DFT results

strontium iridium tantalum oxide (Sr<sub>2</sub>IrTaO<sub>6</sub>) (space group C2/m, monoclinic) / r2SCAN / density 8.48 g/cm³ / energy above competing phases 11 meV/atom / cohesive energy 6.25 eV/atom
barium bismuth rhodium fluoride (Ba<sub>8</sub>BiRh<sub>7</sub>F<sub>40</sub>) (space group P-1, triclinic), (121) surface plane / r2SCAN (remark: may be polar) / surface energy 0.70 J/m²
promethium nickel silicide (PmNiSi<sub>3</sub>) (space group I4mm, tetragonal) / r2SCAN / shear modulus 71 GPa / Young's modulus 178 GPa
PbSn7 (space group P-43m), (110) surface / r2SCAN / work function 4.11 eV
Cu5Si2S7 (space group Cc) / r2SCAN / calculated band gap 0.00 eV
fcc Y(110) surface (space group Fm-3m, cubic) / r2SCAN / work function 3.17 eV [experiment: Y (P63/mmc): work function = 3.1 eV (photoelectric measurement)]
RbIn intermetallic (space group R-3m, rhombohedral) / r2SCAN / bulk modulus 5 GPa
hafnium niobium carbide (Hf<sub>2</sub>NbC<sub>2</sub>) (space group C2/c, monoclinic), (010) surface plane / r2SCAN / work function 2.71 eV
Hf<sub>15</sub>Ti<sub>16</sub>FeAl<sub>16</sub> intermetallic (space group P-3m1, trigonal) / r2SCAN / bulk modulus 114 GPa
SnGe<sub>7</sub>Te<sub>8</sub> (space group R3m, rhombohedral), vacancy on the Te sublattice / the study of a defect in DD-RSH-CAM (with r²SCAN+rVV10's lattice and size correction) / distance of the anion vacancy's deepest level from a band edge, by DD-RSH-CAM 0.18 eV
Pd<sub>6</sub>Au<sub>5</sub>Bi intermetallic (space group Immm, orthorhombic), (123) surface plane / RPBE / surface energy 0.74 J/m²
Bi2GaO5 (space group Cc), (20-1) surface, another cut / r2SCAN (remark: may be polar) / surface energy 0.71 J/m²
magnesium cadmium zinc oxide (Mg<sub>14</sub>CdZnO<sub>16</sub>) (space group P4/mmm, tetragonal) / r2SCAN / shear modulus 119 GPa / Young's modulus 289 GPa
Zr<sub>3</sub>GeO<sub>8</sub> (space group I-42m, tetragonal) / r2SCAN / elongation of the equilibrium shape 1 / flatness of the equilibrium shape 1.122 / share of the equilibrium shape on its main form of face 36 % / mean surface energy of the equilibrium shape 1.54 J/m² / formation energy of a 5 nm particle -3.137 eV per atom / sphericity of the equilibrium shape 0.96
calcium palladium germanide (Ca<sub>2</sub>Pd<sub>3</sub>Ge) (space group R-3m, rhombohedral) / r²SCAN+rVV10 / surface energy of the lowest termination of the easiest face 0.99 J/m² / work function of the lowest termination of the easiest face 2.93 eV
MgInF5 (space group C2/c) / r2SCAN / static permittivity 7.3